First-principles data

- BaMgSeSO₈ [R3], at p = 2.5 GPa: HSE06 volume per atom 12.9 Å3/atom
- Ti-W-Al compound Ti₂WAl₂ [P4/mbm]: PBEsol volume per atom 15.7 Å3/atom
- HfRh₃B (hafnium rhodium boride) [Pm3̄m]: PBEsol volume per atom 13.6 Å3/atom
- L12 Pt3Ga [Pm-3m]: LDA volume per atom 14.5 Å3/atom; vs measured: Pt3Ga (P4/mbm): volume 14.76 Å³/atom (diffraction)
- Ge₃S₂Te₄ [P3m1], under biaxial strain of -0.5% in the (0001) plane: r2SCAN+rVV10 volume per atom 25.2 Å3/atom
- MoGeO4 [Pmmm]: r2SCAN volume per atom 10.4 Å3/atom
- IrGe (iridium germanide) [Pnma], at p = 9 GPa: PET-OMAD-S (machine-learned potential) volume per atom 14.7 Å3/atom; vs measured: IrGe (Pnma) at ambient pressure: volume 15.37 Å³/atom (diffraction)
- SrTaO₃ (strontium tantalum oxide) [I4/mcm]: SevenNet-0 (machine-learned potential) volume per atom 13.5 Å3/atom
- MnFeGe₂ (manganese iron germanide) [P4/mmm], under biaxial strain of -2.25% in the (100) plane: r2SCAN (remark: doubtful: this method may have relaxed the cell to another structure than the given one) volume per atom 14.9 Å3/atom
- Mo₃S₂Te₄ [P3m1]: r2SCAN+rVV10 volume per atom 22.9 Å3/atom
- ZnSc₂HfO₆ (zinc scandium hafnium oxide) [P6̄m2]: r2SCAN volume per atom 12.2 Å3/atom
- C₈H₈I₄ [P2₁/c]: HSE06+D3 volume per atom 16.0 Å3/atom
- Co-Pt-Ni-V compound CoPt₃Ni₂V₃ [Imm2]: r2SCAN volume per atom 13.5 Å3/atom
- LaLuS₃ (lanthanum lutetium sulfide) [Pnma]: PBEsol volume per atom 23.5 Å3/atom
- L10 CoPt, under biaxial strain of +4.5% in the (001) plane: LDA volume per atom 13.0 Å3/atom; vs measured: unstrained CoPt (P4/mmm): volume 13.34 Å³/atom (diffraction)
- Mo-Fe-Pt compound MoFe₂Pt₃ [P4/mmm]: MACE-MPA-0 (machine-learned potential) volume per atom 14.5 Å3/atom
- Rb2HfCl4Br2 [C2/m]: PBEsol volume per atom 30.2 Å3/atom
- Ag2GeS2Te [Cmc21]: r2SCAN volume per atom 25.2 Å3/atom
- Fe-Ni compound FeNi₅ [Cmmm], +1.5% uniaxial deformation along [001]: EAM (force field) volume per atom 11.1 Å3/atom
- C₆H₄N₂O [P2₁/c], at p = 1 GPa: rVV10 volume per atom 9.6 Å3/atom; vs measured: C6H4N2O (P21/c) at ambient pressure: volume 10.66 Å³/atom (295 K, diffraction)
- PdS (palladium sulfide) [P6₃/mmc], under biaxial strain of +2% in the (0001) plane: r2SCAN volume per atom 16.6 Å3/atom; vs measured: unstrained PdS (P42/m): volume 17.07 Å³/atom (diffraction)
- Ca₅Bi₂O₂ (calcium bismuth oxide) [P4/mmm], under biaxial strain of +2.4% in the (001) plane: PET-MAD-S 1.6 (machine-learned potential) volume per atom 25.2 Å3/atom
- RhCo7 [Fm-3m]: WC volume per atom 11.1 Å3/atom
- NbMoTe₄ (niobium molybdenum telluride) [P3̄m1]: r2SCAN+rVV10 volume per atom 26.5 Å3/atom